With DFT-PBE, we obtain for intermetallic MoMnZnAl9 [P-6m2] a volume of 16.1 Å³ per atom.

Calculations on NbTiS4 [P-6m2] with r²SCAN+D3(BJ) yield a volume of 19.4 Å³ per atom.

With MACE-MPA-0 (machine-learned potential), we obtain for ScAlO3 [R3m] a volume of 10.6 Å³ per atom. When ScAlO3 (Pnma) is measured, the volume is 9.30 Å³/atom (283 K, diffraction).

Calculations on intermetallic RuPdZnPb [P4mm] (under biaxial strain of -0.8% in the (001) plane) with r²SCAN+rVV10 yield a volume of 16.0 Å³ per atom.

With PET-OMat-S (machine-learned potential), we obtain for cobalt gold telluride (CoAuTe4) [P2_1/c] a volume of 24.4 Å³ per atom.

With BLYP, we obtain for ε-Cu3Sn [Pmmn] a volume of 15.7 Å³ per atom. Experiment gives it a volume of 14.05 Å³/atom (diffraction).

Calculations on MnCoSb4 [P2/m] with DFT-PBEsol yield a volume of 20.2 Å³ per atom.

With DFT-PBE, we obtain for Ta2TiC3 [P-3m1] a volume of 10.9 Å³ per atom.

With DFT-PBEsol, we obtain for barium tin telluride (BaSnTe2) [R-3m] a volume of 36.8 Å³ per atom.

Calculations on zinc blende HgSe [F-43m] with DFT-r2SCAN yield a volume of 29.7 Å³ per atom. Experimentally, it has a volume of 28.15 Å³/atom (diffraction).

With vdW-DF2, we obtain for ordered Mg0.5Hg0.5I2 [P-4m2] a volume of 43.6 Å³ per atom.

Calculations on Bi1 Sb3 Se6 [R3m] (under biaxial strain of -3% in the (0001) plane) with PET-OMat-S+D3(BJ) (machine-learned potential) yield a volume of 26.3 Å³ per atom.

Calculations on MgSc2Ga2 [P4/mbm] (+1.5% biaxial strain in the (001) plane) with PET-OMat-S (machine-learned potential) (remark: doubtful: it relaxed to a cell whose proportions differ from the given one's by over 8%) yield a volume of 20.3 Å³ per atom. In the lab, unstrained MgSc2Ga2 (P4/mbm) shows a volume of 20.07 Å³/atom (293 K, diffraction).

With PET-OMat-S (machine-learned potential), we obtain for ordered Mg0.5Zn0.5SiN2 [Pc] a volume of 10.7 Å³ per atom.

With MACE-MPA-0+D3(BJ) (machine-learned potential), we obtain for tantalum molybdenum oxide (Ta2Mo2O11) [R-3m] (external pressure of 4 GPa) a volume of 14.3 Å³ per atom.

With DFT (LDA), we obtain for titanium chromium sulfide (Ti3Cr3S) [Cm] (under biaxial strain of +1.6% in the (010) plane) a volume of 13.4 Å³ per atom.